| Formula | Symmetry | System | Method | Remark | Result | experiment |
|---|---|---|---|---|---|---|
| monoclinic C$_2$H$_6$Hg$_2$O$_6$Te$_2$ | C2/c, no. 15 | pressurized to 6 GPa | HSE06+D3 | - | ρ$_{calc}$ 6.953 g/cc; average nearest-neighbour interatomic distance 1.562 Å; mean distance between the tellurium site and the 3 closest atoms 1.911 Å | - |
| monoclinic MgAu$_2$SiS$_2$Se$_2$ | C2, no. 5 | - | PBEsol | - | ρ$_{calc}$ 6.219 g/cc; average nearest-neighbour interatomic distance 2.296 Å; lattice parameter a 12.53 Å; unit cell dimension b 6.137 Å; unit cell dimension c 5.043 Å; conventional unit-cell parameter β 113.1 deg | - |
| monoclinic Mg$_2$Cd$_3$SeTe$_4$ | Cm, no. 8 | - | r2SCAN | - | ρ$_{calc}$ 4.880 g/cc; average nearest-neighbour interatomic distance 2.729 Å; lattice parameter a 15.04 Å; unit cell dimension b 4.561 Å; unit cell dimension c 11.13 Å; conventional unit-cell parameter β 119.7 deg | - |
| γ2-CoZn$_{13}$ | - | - | PBEsol | - | ρ$_{calc}$ 7.906 g/cc; average nearest-neighbour interatomic distance 2.510 Å; lattice parameter a 10.56 Å; unit cell dimension b 7.421 Å; unit cell dimension c 4.966 Å; conventional unit-cell parameter β 101.1 deg | a = 13.306, b = 7.535, c = 4.992 Å (on the paper's own axes) |
| GdCoGe3 | I4mm | - | PBEsol | - | ρ$_{calc}$ 8.350 g/cc; average nearest-neighbour interatomic distance 2.421 Å; lattice parameter a 4.219 Å; unit cell dimension c 9.700 Å; mean distance between the gadolinium site and the 17 closest atoms 3.218 Å | - |
| Y2Zr6SO | Fm-3m | - | r2SCAN | - | ρ$_{calc}$ 5.816 g/cc; average nearest-neighbour interatomic distance 2.501 Å; lattice parameter a 9.594 Å; mean distance between the yttrium site and the 12 closest atoms 3.396 Å | - |
| monoclinic Ga$_3$Te$_4$ | C2/m, no. 12 | - | r2SCAN | - | ρ$_{calc}$ 5.778 g/cc; average nearest-neighbour interatomic distance 2.668 Å; lattice parameter a 13.82 Å; unit cell dimension b 4.244 Å; unit cell dimension c 7.257 Å; conventional unit-cell parameter β 103.6 deg | - |
| tetragonal YbNi$_2$As$_2$ | I4/mmm, no. 139 | -1% isotropic strain within the (100) plane | r2SCAN | - | ρ$_{calc}$ 9.327 g/cc; average nearest-neighbour interatomic distance 2.476 Å; minimum first-shell distance around Ni 2.320 Å; first-shell Ni bond distance (max.) 2.330 Å; (100) out-of-plane strain 0.681 % | - |
| AlGaSe2Te | R3m | - | r²SCAN+D3(BJ) | - | ρ$_{calc}$ 5.108 g/cc; average nearest-neighbour interatomic distance 2.507 Å; lattice parameter a 3.843 Å; unit cell dimension c 29.15 Å; mean distance between the aluminum site and the 6 closest atoms 2.659 Å | - |
| tetragonal CsRbCd$_2$SbAs | P4mm, no. 99 | - | HSE06 | - | ρ$_{calc}$ 5.266 g/cc; average nearest-neighbour interatomic distance 3.146 Å | - |
| B6PN3Sb2 | P3m1 | - | r2SCAN | - | ρ$_{calc}$ 5.001 g/cc; average nearest-neighbour interatomic distance 1.820 Å; lattice parameter a 2.882 Å; unit cell dimension c 17.61 Å; mean distance between the nitrogen site and the 4 closest atoms 1.686 Å | - |
| BaSrMg4O6 | C2/m | - | PBEsol | - | ρ$_{calc}$ 4.729 g/cc; average nearest-neighbour interatomic distance 2.222 Å; lattice parameter a 17.12 Å; unit cell dimension b 3.233 Å; unit cell dimension c 5.613 Å; conventional unit-cell parameter β 109.0 deg | - |
| rhombohedral Y$_3$InAlN$_5$ | R3m, no. 160 | - | r2SCAN | - | ρ$_{calc}$ 6.132 g/cc; average nearest-neighbour interatomic distance 2.329 Å; lattice parameter a 3.348 Å; unit cell dimension c 40.04 Å; mean distance between the yttrium site and the 6 closest atoms 2.392 Å | - |
| CuGaSiSe4 | Aem2 | - | r2SCAN | - | ρ$_{calc}$ 4.847 g/cc; average nearest-neighbour interatomic distance 2.314 Å; lattice parameter a 7.944 Å; unit cell dimension b 7.939 Å; unit cell dimension c 10.37 Å | CuGaSiSe4 (tetragonal): density 4.71 g/cm³ (calculated from X-ray cell) |
| rhombohedral Al$_5$N$_4$As | R$\bar{3}$m, no. 166 | - | r2SCAN | - | ρ$_{calc}$ 4.308 g/cc; average nearest-neighbour interatomic distance 2.111 Å; lattice parameter a 2.867 Å; unit cell dimension c 43.19 Å; mean distance between the nitrogen site and the 6 closest atoms 2.029 Å | - |
| C15 Au$_2$Pb | - | -1% isotropic strain within the (001) plane | r2SCAN | - | ρ$_{calc}$ 15.46 g/cc; average nearest-neighbour interatomic distance 2.980 Å; minimum first-shell distance around Pb 3.309 Å; first-shell Pb bond distance (max.) 3.475 Å; (001) out-of-plane strain 1.253 % | - |
| tetragonal FeGeAl | I4mm, no. 107 | - | PBEsol | - | ρ$_{calc}$ 6.631 g/cc; average nearest-neighbour interatomic distance 2.513 Å; lattice parameter a 3.146 Å; unit cell dimension c 7.866 Å; mean distance between the germanium site and the 14 closest atoms 2.750 Å | - |
| Ca2CoWO6 | P21/c | spins alternating (001) planes | r2SCAN | - | ρ$_{calc}$ 5.984 g/cc; average nearest-neighbour interatomic distance 2.023 Å | - |
| orthorhombic SrFeAl$_2$ | Cmcm, no. 63 | - | r2SCAN | not the ground state | ρ$_{calc}$ 3.733 g/cc; average nearest-neighbour interatomic distance 2.682 Å; lattice parameter a 4.133 Å; unit cell dimension b 11.57 Å; unit cell dimension c 7.349 Å; mean distance between the iron site and the 6 closest atoms 2.545 Å | - |
| rhombohedral CuVF$_6$ | R$\bar{3}$, no. 148 | - | r2SCAN | - | ρ$_{calc}$ 4.013 g/cc; average nearest-neighbour interatomic distance 1.849 Å; lattice parameter a 4.920 Å; unit cell dimension c 13.53 Å; mean distance between the copper site and the 6 closest atoms 2.053 Å | - |
| Mg4Co2NiZn | R-3m | - | r2SCAN | - | ρ$_{calc}$ 4.660 g/cc; average nearest-neighbour interatomic distance 2.649 Å; lattice parameter a 4.399 Å; unit cell dimension c 21.64 Å; mean distance between the magnesium site and the 14 closest atoms 2.878 Å | - |
| orthorhombic MgCd$_2$Te$_3$ | C222, no. 21 | ordered C222 structure with 13% unlike-atom pairs | PBEsol | - | ρ$_{calc}$ 5.823 g/cc; average nearest-neighbour interatomic distance 2.826 Å; lattice parameter a 4.495 Å; unit cell dimension b 7.754 Å; unit cell dimension c 20.68 Å | - |
| hexagonal Nb$_4$AgAlC$_2$ | P$\bar{6}$m2, no. 187 | - | r2SCAN | - | ρ$_{calc}$ 7.401 g/cc; average nearest-neighbour interatomic distance 2.359 Å; lattice parameter a 3.125 Å; unit cell dimension c 14.08 Å; mean distance between the silver site and the 12 closest atoms 3.051 Å | - |
| CuGeOS | P4/nmm | - | r²SCAN+rVV10 | - | ρ$_{calc}$ 4.315 g/cc; average nearest-neighbour interatomic distance 2.183 Å; lattice parameter a 3.416 Å; mean distance between the Cu site and its first-shell neighbors 2.340 Å | - |